First-principles data

red lead (Pb$_3$O$_4$), ε$_{biax}$ = -2% in the (100) plane
functional: SevenNet-0 (machine-learned potential)
cell volume per atom: 19.5 Å3/atom
expt.: unstrained Pb3O4 (P42/mbc): volume = 18.20 Å³/atom (293 K, diffraction)

10H-ZnS
functional: DFT-HSE06
cell volume per atom: 20.0 Å3/atom
expt.: volume = 19.76 Å³/atom (10-layer polytype, diffraction)